Computed values

crystal & symmetry & case & method & remark & total magnetic moment per atom [Bohr magnetons per atom] & expt. \\
\hline
BaOsF$_{6}$ & R$\bar{3}$m & at 10 gigapascals & GGA-PBEsol & - & 0.25 & - \\
Mo$_{3}$MnSe$_{8}$ & R$\bar{3}$m & - & r²SCAN+rVV10 & - & 0.42 & - \\
Ba$_{2}$PrRuO$_{6}$ & P4/mmm & 67% unlike-species pairs, P4/mmm ordering & mBEEF & - & 0.31 & - \\
FeAl & Pm-3m & -1% uniaxial strain along [110] & HISS & doubtful: the cells may be in different spin or electronic states, so their differences needn't come from the stated change & 0.45 & - \\
HfTiMoCo & P4mm & - & PBEsol+SOC & doubtful & 0.07 & - \\
LiMnZrS$_{4}$ & Imma & - & r²SCAN & - & 0.57 & - \\
NiSnCl$_{6}$ & R$\bar{3}$ & - & TPSS & - & 0.26 & - \\
USbBi & P4/nmm & under biaxial strain of +1.2% in the (001) plane & SCAN+rVV10 & - & 0.00 & - \\
CaCoF$_{5}$ & C2/m & under biaxial strain of -3% in the (001) plane & r²SCAN & - & 0.00 & - \\
NiSeO$_{3}$ & Pnma & under biaxial strain of -4.5% in the (001) plane & GGA-PBEsol & not the ground state & 0.40 & - \\
CrPd$_{5}$Cu$_{2}$ & I4/mmm & - & BEEF-vdW & not the ground state & 0.40 & - \\
Ni$_{3}$Pt$_{4}$Cu & P4/mmm & under uniaxial strain of +3% in the [001] direction & GAM & - & 0.48 & - \\
Fe$_{2}$CoAlC & P4/mmm & at 6 gigapascals & r²SCAN & - & 1.01 & - \\
CoPt & P-3m1 & - & PBEsol+SOC & - & 1.04 & CoPt (P4/mmm): net moment = 1.2 μB/atom \\
MnPt$_{2}$Li & Fm$\bar{3}$m & - & PBEsol+SOC & not the ground state & 1.03 & - \\
LiFeSe2 & I-42d & - & HSE06 & not the ground state & 0.75 & - \\
CoNi & Pnma & - & OFR2 & - & 1.21 & CoNi (Fm-3m): saturation moment per atom = 1.2 μB (extrapolated to 0 K and infinite field, magnetic induction) \\
MnFePd$_{3}$Ni$_{3}$ & C2/m & - & r²SCAN & - & 1.30 & - \\
Cr$_{2}$TiNbN$_{4}$ & P2/m & parallel (FM) spin order & r²SCAN & - & 0.45 & - \\
Ni3Au4 & I4/mmm & spins ferromagnetic & r²SCAN & - & 0.18 & - \\
Ta$_{2}$RuCo & P4/mmm & - & GGA-PBEsol & - & 0.00 & - \\
MnFe$_{3}$Co$_{2}$Pt$_{4}$ & Pmm2 & in the MnFe$_{3}$Co$_{2}$Ni$_{4}$ lattice & HSE03 & - & 1.84 & - \\
Sc$_{5}$MnPd$_{4}$ & P4/mmm & opposite spins on successive (110) layers & MS0 & - & 0.00 & - \\
Ba2CoB2O6 & R-3m & +2.4% biaxial strain in the (0001) plane & LDA & - & 0.27 & - \\